| Crystal | Space group | experiment | Functional | K0 [GPa] |
|---|---|---|---|---|
| TiNbCSi | Pmm2 | - | PET-MAD-S 1.6 (machine-learned potential) | 162 |
| CeAg2Ga | Fm-3m | - | SevenNet-0 (machine-learned potential) | 77 |
| ordered AlSe0.75S0.25 | Cm | - | PET-OMAD-S+D3(BJ) (machine-learned potential) | 37 |
| Ta3WCN3 | Pm | - | PET-OMAD-S (machine-learned potential) | 328 |
| ordered La3CuSi0.5Ge0.5Se7 | P3 | - | PBEsol | 57 |
| CsCl-type ScAg | - | - | PET-OMAD-S (machine-learned potential) | 86 |
| ordered GdCoSi2.5Ge0.5 | Amm2 | - | MACE-MPA-0 (machine-learned potential) | 126 |
| Cd4MgBeS2Se4 | Cm | - | PET-OMat-S (machine-learned potential) | 50 |
| ZrHgTe2 | R-3m | - | PBEsol | 28 |
| BaYAgSe3 | Cmcm | - | PET-OMAD-S (machine-learned potential) | 46 |
| Pb2Ag2SeTeF2 | P4mm | - | PET-MAD-S 1.6 (machine-learned potential) | 55 |
| sodium bismuth disulfide (NaBiS2) | Pm | - | PET-OMat-S (machine-learned potential) | 24 |
| zinc-blende beryllium telluride | - | bulk modulus = 66.8 GPa (zinc blende (B3), powder, 300 K) | AFQMC | 61 |
| Ta2NbC2Si | I4mm | - | MACE-MPA-0 (machine-learned potential) | 216 |
| ordered Mg0.5Zn0.5S0.625Se0.375 | P3m1 | - | PBEsol | 61 |
| W2VMo3Cr2 | I4mm | - | MACE-MPA-0 (machine-learned potential) | 327 |
| WRu2Co | P4/mmm | - | PBEsol | 328 |
| akimotoite (magnesium metasilicate) | - | bulk modulus = 212 GPa (ilmenite structure, 298 K, adiabatic) | PBEsol | 202 |
| Ba8CuAu3 | C2/m | - | PET-MAD-S 1.6 (machine-learned potential) | 21 |
| MgScRh | P-62m | - | PBEsol | 99 |
| Pb4Te2BrCl3 | Cm | - | rVV10 | 25 |
| Zn4SSeTe2 | R3m | - | Stillinger-Weber (force field) | 86 |
| Li2RaGeSe4 | I-42m | - | PBEsol | 36 |
| Y2Ir2Li | Immm | - | PET-OMat-S (machine-learned potential) | 90 |
| Ga3BN2P2 | Pm | - | PET-OMat-S (machine-learned potential) | 120 |
| CaMgBiH | P4/nmm | - | HSE06 | 39 |
| Ta2NbN3 | Amm2 | - | PBEsol | 355 |
| ordered SrZn0.5Cd0.5OS | Cm | - | SevenNet-0 (machine-learned potential) | 58 |
| lanthanum yttriate (LaYO3) | Imma | - | PBEsol | 136 |
| BaMg5P4 | P-3m1 | - | SevenNet-0+D3(BJ) (machine-learned potential) | 62 |
| LaLuCo2Si2 | Imma | - | PBEsol | 66 |
| HfFe4Pd | F-43m | - | PBEsol | 196 |